DFT results

[hybrid DFT (HSE06)] TeSe3O (P1): volume per atom = 29 Å³ per atom
[PBEsol+U] ordered Cs0.25Rb0.25Na0.5Br0.25Cl0.75 (Cm): CBM effective mass = 0.41 mₑ
[optB88-vdW] ordered PbS0.5Se0.5 (R-3m): calculated Eg = 0.6 eV [observed: PbS0.5Se0.5 (alloy, Fm-3m): band gap 0.33 eV (300 K)]
[DFT (r2SCAN)] ordered Ta0.5Nb2.5Co (I4/mmm): electronic density of states near the Fermi level (within about 0.2 eV) = 1.043 states/eV per atom, G_VRH = 42.06 GPa, VRH Young's modulus = 117.8 GPa, c11 = 271.8 GPa, c12 = 197.1 GPa, c13 = 140.4 GPa
[hybrid DFT (HSE06)] Hf2PdTe3Se3 (R3) (remark: doubtful: it includes the strain energy of another functional's geometry): E_form = -0.9 eV atom⁻¹
[WC] NbSn (P213): volume per atom = 20 Å³ per atom
[PET-OMAD-S (machine-learned potential)] Ca3CdRu2Zn6 (R3m): volume per atom = 17 Å³ per atom
[WC] Al2In2NP3 (Cm) (remark: doubtful: it includes the strain energy of another functional's geometry): excess enthalpy over a mechanical mixture of Cm In4NP3 and Cm Al4NP3 = 46.68 meV per atom
[DFT-PBEsol] BaCdSe2 (P63/mmc) (remark: doubtful): ε(0) = 20
[rSCAN] rhombohedral BiAlO3 (R3c): volume per atom = 11 Å³ per atom
[MACE-MPA-0+D3(BJ) (machine-learned potential)] orthorhombic Sb2Se3, uniaxially strained by -2% along [001] (remark: without LO-TO splitting): highest phonon wavenumber at q = 0 (without LO–TO splitting) = 201 1/cm [observed: unstrained Sb2Se3 (orthorhombic Pbnm, Pnma): highest zone-centre phonon 213.3 cm⁻¹ (single crystal, Raman spectroscopy)]
[rVV10] HfZr2Co6Sn3 (Immm) (remark: doubtful: it includes the strain energy of another functional's geometry): E_form = -0.4 eV atom⁻¹
[N12] Co2Fe3 (C2/m), (001) in-plane biaxial strain of -1.2%: magnetization M = 2.2 Bohr magnetons per atom
[r2SCAN+D3(BJ)-ATM] TiZrSn2As2 (P4mm), on the lattice of TiZrSn2Sb2: electronic density of states near the Fermi level (within about 0.2 eV) = 0.508 states/eV per atom
[r2SCAN+rVV10] Sr2ZnI6 (C2/m): volume per atom = 37 Å³ per atom
[DFT (r2SCAN)] Cs2Li4AsSb (Pmm2): E_form = -0.7 eV atom⁻¹
[DFT (r2SCAN)] BaIrPdO6 (P312): largest on-site spin moment = 1.214 μB
[HISS] ordered Mg0.25Cd0.75Te (Pmm2) (remark: without LO-TO splitting): highest phonon wavenumber at q = 0 (without LO–TO splitting) = 256 1/cm
[DFT-PBEsol] Zr2FeAl3 (R-3m): cell length a = 5.234 Å, cell parameter along the c axis = 12.45 Å, density ρ = 5.386 g/cm³, mean nearest-neighbour distance = 2.702 Å, mean interatomic distance between zirconium and its 16 nearest neighbouring atoms = 3.073 Å
[PET-OMat-S (machine-learned potential)] Fe2P2O7 (C2/m) (remark: doubtful: it relaxed to a cell whose proportions differ from the given one's by over 8%): volume per atom = 11 Å³ per atom [observed: Fe2P2O7 (P21/c): volume 11.11 Å³/atom (298 K, diffraction)]
[PBEsol+DMFT] BaRu2Sn (R-3m): largest lasting magnetic moment of any d shell in the paramagnetic regime = 0.367 μB, maximum short-time (τ = 0) d-shell moment = 1.519 μB, quasiparticle mass enhancement factor m*/mb = 1.512
[r2SCAN+D3(BJ)] NaLiCdTiO4 (I-4), -3% biaxial strain in the (001) plane: average electronic part of the relative permittivity = 3.377, mean long-wavelength refractive index = 1.838, optical birefringence (extraordinary minus ordinary) = 0.088
[PET-OMat-S (machine-learned potential)] TaIr2Ga (I4/mmm): volume per atom = 15 Å³ per atom
[DFT (LDA)] ZrRh2Cu (P4/mmm): volume per atom = 14 Å³ per atom
[hybrid DFT (HSE06)] ordered Mg1.5Zn0.5SiO4 (Cm), uniaxially strained by +2% along [001]: minimum optical phonon frequency ω_min at the Γ point (imaginary modes negative) = 80.73 1/cm
[DFT-PBEsol] CuAu-ordered GaAlN2 (P-4m2), at 10 GPa: calculated Eg = 3.1 eV
[LDA+U] Pb2ZnO2Br2 (C2/m): CBM effective mass = 0.39 mₑ
[hybrid DFT (HSE06)] RbMgAgTe2 (I-4m2): calculated Eg = 2.3 eV
[hybrid DFT (HSE06)] ZrAuIn (F-43m): minimum optical phonon frequency ω_min at the Γ point (imaginary modes negative) = 156.8 1/cm
[MACE-MPA-0 (machine-learned potential)] Hf4O (Pm-3m): minimum optical phonon frequency ω_min at the Γ point (imaginary modes negative) = 79.95 1/cm
[DFT (r2SCAN)] Ni7PdSi4 (I-42m) (remark: without LO-TO splitting): highest phonon wavenumber at q = 0 (without LO–TO splitting) = 427 1/cm
[DFT (r2SCAN)] Al3P2As (C222), at 1.5 GPa: maximum distance from P to its first-shell neighbors = 2.373 Å, (V − V0)/V0 = -1.669 %